DFT results

orthorhombic Bi2GeO5 (Cmc21), (311) surface / GGA-PBEsol / surface energy σ: 0.72 J/m2
Sc2SiBSe (P-6m2), (10-11) surface / r²SCAN / surface energy σ: 1.41 J/m2
orthorhombic CuKTe4 (P212121) / HSE / calculated direct band gap: 1.10 eV / calculated Eg (with SOC): 1.04 eV
SiC (Pnnm), (901) surface / r²SCAN / surface energy σ: 2.77 J/m2 [experiment: SiC (phase not stated): mean surface energy 2.8 J/m² (ceramic)]
tetragonal Be2ZnTe3 (I-4m2) / r2SCAN+rVV10 / mean atomic volume: 24.2 A^3/atom
monoclinic In2Te3S2 (C2/m) / r2SCAN+rVV10 / E_form: -0.42 eV atom⁻¹
trigonal Ir3ScTe2 (P-3m1) / r2SCAN+D4 / net magnetic moment μ: 0.00 μ_B/atom
orthorhombic Ta3HgO7F3 (Amm2) / HSE / mean atomic volume: 14.0 A^3/atom
Ba3Rh (P-31m) / r2SCAN+rVV10 / calculated band gap: 0.00 eV
cubic UB12 (Fm-3m) / r²SCAN / G-modulus: 234 GPa / E: 527 GPa
tetragonal Re2V2Ta (I4/mmm), treated as non-magnetic / r²SCAN / mean atomic volume: 14.7 A^3/atom
monoclinic Cu2B2SeS3 (C2) / r²SCAN / E_form: -0.38 eV atom⁻¹
monoclinic PtFeKO4 (P2/m), temperature: 300 / r2SCAN+U (remark: without scattering by spins) / phonon thermal conductivity κph in the direction where it is highest, from the Boltzmann equation with r2SCAN+U at 300 K: 17.46 W m⁻¹ K⁻¹ / directionally averaged isotopically pure lattice thermal conductivity κ_lat at 300 K from the Boltzmann transport equation with r²SCAN+U: 9.90 W m⁻¹ K⁻¹ / κL along a at 300 K (BTE, r2SCAN+U): 9.48 W m⁻¹ K⁻¹ / b-axis κL at 300 K from the phonon BTE with r2SCAN+U: 17.46 W m⁻¹ K⁻¹ / phonon thermal conductivity in the c direction at 300 K from the BTE with r2SCAN+U force constants: 2.97 W m⁻¹ K⁻¹
orthorhombic PdSeS (P212121) / r2SCAN+rVV10 / calculated band gap: 0.12 eV [experiment: PdSeS (alloy, Pbca): band gap 0.65 eV]
tetragonal Ni2LaSi2 (I4/mmm) / r²SCAN / G-modulus: 64 GPa / E: 164 GPa
trigonal SnAlGa4KP6 (P3m1), (01-19) surface / r²SCAN (remark: may be polar) / surface energy σ: 0.84 J/m2
monoclinic YLu5N6 (C2/m) / r²SCAN / G-modulus: 150 GPa / E: 353 GPa
orthorhombic CuNdCsTe3 (Cmc21) / r²SCAN / ratio of the second-largest to the largest principal plasma energy: 0.27 / solar absorptance αs (flat surface): 72 % / negative of the ratio of the real to the imaginary part of the permittivity at 1550 nm: 0.04 / reflectivity at 1550 nm: 53 % / reflectance contrast between polarisations at 1550 nm: 37 points
tetragonal TaTiCaLiO6 (P42/n) / Meep, on r2SCAN with the gap of HSE06 / efficiency of one zone of a flat lens at a wavelength of 365 nm: 84 %
orthorhombic In3CdAsSe4 (C2221) / r2SCAN+rVV10 / εs: 11.2
tetragonal AlGaAuCuTe4 (I-4), temperature: 600, bands: hse06, carriers: holes, doping: 19 / derived from AMSET without the carriers' screening of phonons (r2SCAN's bands fitted to HSE06's, with spin-orbit coupling), and from the phonons' Boltzmann equation (r2SCAN+rVV10) / p-type zT_max at 600 K with κ_lat extrapolated from 300 K: 1.03
orthorhombic K2Se3 (Cmc21) / r²SCAN / clamped-ion permittivity ε∞ computed with the r2SCAN functional: 5.75
rhombohedral LiAsO3 (R3c), carriers: electrons / PBEsol, with the gap widened to HSE06's / ε∞ (scissor-corrected to the HSE06 gap): 4.2 / ε_static (Eg widened to the HSE06 value): 17.5
SrPd2Al2 (P4/nmm), (101) surface / r²SCAN / work function: 2.88 eV
monoclinic SnAg4 (P21/m) / r2SCAN+rVV10 / charge-current spin polarization Pj (majority spin positive): 0.00 % / rms electron velocity at the Fermi level: 10.28 10⁵ m/s / minimum plasma frequency over all directions: 5.49 eV / ρλ figure of merit: 13.3 10⁻¹⁶ Ω m² / ρ0λ along the optimal transport axis: 10.9 10⁻¹⁶ Ω m² / resistivity × electron MFP, worst axis: 16.9 10⁻¹⁶ Ω m²
Tb12P3Se10 (P-1) / r²SCAN / E_form: -2.12 eV atom⁻¹
LiFeO2 (Pna21) / r2SCAN+U, with HSE06's ε∞ / εs: 7.7
tetragonal AlTlMgGeAs4 (I-4), wavelength: 630, thickness: 600, diameter: 10, bias: 0.5, gap: HSE06, bands: semilocal / HSE06, with r2SCAN's spin-orbit correction / calculated bandgap of the photodiode absorber: 1.03 eV
tetragonal Mo2N / a learned potential, harmonic, on a structure that the potential relaxed and DFT didn't / wavenumber of the lowest-lying q = 0 optical phonon computed with an ML potential (negative for an unstable mode): 83 cm^-1 / maximum phonon frequency at Γ from a machine-learned interatomic potential (no NAC): 649 cm^-1 / lowest cell-doubling zone-boundary phonon frequency (MLIP, imaginary modes shown as negative): 71 cm^-1 / most negative phonon frequency (MLIP, 0 if no imaginary modes): 0 cm^-1 / upper limit of the phonon spectrum predicted by an ML potential: 649 cm^-1 / MLIP-predicted mean phonon wavenumber: 308 cm^-1
cubic RuMgLa4 (F-43m) / r²SCAN / E_form: -0.24 eV atom⁻¹
SrMn(CO3)2 (P-1) / r2SCAN+U, with HSE06's ε∞ / εs: 9.9
rhombohedral Co4Ge3Sb6Te3 (R-3), temperature: 300, bands: hse06, carriers: electrons, doping: 19 / r2SCAN's bands fitted to HSE06's (with spin-orbit coupling) / HSE06+SOC band gap of the bands used: 0.90 eV